DFT results

- KC (Immm): MS1 volume 26.9 Å³ per atom [experiment: KC (C2/m): volume 32.07 Å³/atom (diffraction)]
- LuAu5 (F-43m): hybrid DFT (HSE06) E_form -0.40 eV atom⁻¹
- 2H-AgAlO2, (11-20) in-plane biaxial strain of +0.75%: WC computed lowest direct bandgap 2.354 eV
- LaIrSiC (P4/nmm): DFT (r2SCAN) DOS within ~0.2 eV of E_F 0.150 states/eV per atom
- HfAgGa2 (P4/mmm): DFT (PBEsol) phonon resistivity ρ_ph perpendicular to c at T = 300 K 16.57 μΩ-cm, c-axis ρ_e-ph at 300 K 10.88 μΩ-cm, λ_e-ph 0.306, electron mean free path at 300 K 10.99 nm
- Ca2AuSn (P4/mmm): DFT (PBEsol) (remark: doubtful) average v_F 6.948 10⁵ m/s
- BaPd2Ge (R-3m): hybrid DFT (HSE06) lowest optical phonon frequency at Γ (imaginary shown as negative) 50.06 1/cm
- ordered Mg0.4Cd0.6S0.8Se0.2 (R3m): hybrid DFT (HSE06) computed lowest direct bandgap 2.118 eV